Simulation summary

* 3R-TaSe2 in R3m: PBE+D3(BJ) volume 21.2 Å³ per atom [experiment: TaSe2 (P63/mmc): volume = 21.67 Å³/atom (diffraction)]
* δ-tungsten mononitride: CHGNet 0.3.0 (machine-learned potential) volume 10.4 Å³ per atom [experiment: volume = 10.23 Å³/atom (diffraction)]